Computed values

B32 AlLi by r²SCAN -> volume 15.9 A^3/atom
FeTmO3 [Pnma] by HSE06 -> volume 10.9 A^3/atom; vs experiment: volume 11.10 Å³/atom (diffraction)
hexagonal close-packed Lu by vdW-DF-cx -> volume 27.6 A^3/atom; vs experiment: volume 29.50 Å³/atom (diffraction)
NiCr2O4 [Fd-3m] by r²SCAN -> volume 10.2 A^3/atom; vs experiment: volume 10.24 Å³/atom (302 K, diffraction)
FeB-type PtY by GGA-PBE -> volume 22.4 A^3/atom
chalcopyrite AgAlS2 [I-42d] by OFR2 -> volume 20.9 A^3/atom; vs experiment: volume 20.80 Å³/atom (diffraction)
Ru2VSi [Fm-3m] by RPBE -> volume 13.3 A^3/atom
AlI3 [P21/c] by HSEsol -> volume 42.8 A^3/atom; vs experiment: volume 41.17 Å³/atom (diffraction)
Pb2VO8Se2Cl [P21] by optB86b-vdW -> volume 15.7 A^3/atom; vs experiment: volume 15.75 Å³/atom (293 K, diffraction)
NbBr5 [P-1] by HSE06 -> volume 41.0 A^3/atom; vs experiment: volume 30.28 Å³/atom (215 K, diffraction)
chalcopyrite ZnGeAs2 [I-42d] by vdW-DF3-opt2 -> volume 22.9 A^3/atom; vs experiment: volume 22.40 Å³/atom (diffraction)
CdTm2S4 [Fd-3m] by revPBE+D3 -> volume 23.9 A^3/atom